DFT results

NiIn₂ (I4/mcm, tetragonal) by r²SCAN (remark: without LO-TO splitting) => highest-frequency Γ mode without LO–TO splitting 201 cm^-1
HgZnSeTe (R3m) by PET-OMAD-S (machine-learned potential) (remark: without LO-TO splitting) => highest-frequency Γ mode without LO–TO splitting 175 cm^-1
2H-SiC (P6₃mc, hexagonal), (0001) plane strained biaxially by -1.5% by GGA-PBEsol (remark: without LO-TO splitting) => highest-frequency Γ mode without LO–TO splitting 843 cm^-1; vs experiment: unstrained SiC (3-layer polytype, F-43m): highest zone-centre phonon 795 cm⁻¹ (Raman)
In2AlNAs2 (I-4m2) by PET-MAD-S 1.6 (machine-learned potential) (remark: without LO-TO splitting) => highest-frequency Γ mode without LO–TO splitting 439 cm^-1
niccolite (NiAs), at p = 8 GPa by PET-OMAD-S (machine-learned potential) (remark: without LO-TO splitting) => highest-frequency Γ mode without LO–TO splitting 331 cm^-1
MoTaC2 (R3m) by GGA-PBEsol (remark: without LO-TO splitting) => highest-frequency Γ mode without LO–TO splitting 645 cm^-1
CsCl-type RhIn by r²SCAN (remark: without LO-TO splitting) => highest-frequency Γ mode without LO–TO splitting 175 cm^-1
rock-salt TaC (Fm3̄m, cubic), (001) plane strained biaxially by -0.8% by r²SCAN (remark: without LO-TO splitting) => highest-frequency Γ mode without LO–TO splitting 569 cm^-1
Hf₄CN₂ (I4/mmm, tetragonal) by GGA-PBEsol (remark: without LO-TO splitting) => highest-frequency Γ mode without LO–TO splitting 655 cm^-1
ScGaN2 (P3m1), at 5 GPa by GGA-PBEsol (remark: without LO-TO splitting) => highest-frequency Γ mode without LO–TO splitting 635 cm^-1
NbIr3 (Pm-3m) by PET-MAD-S 1.6 (machine-learned potential) (remark: without LO-TO splitting) => highest-frequency Γ mode without LO–TO splitting 175 cm^-1
SrAgTeF (P4/nmm) by PET-OMAD-S (machine-learned potential) (remark: without LO-TO splitting) => highest-frequency Γ mode without LO–TO splitting 249 cm^-1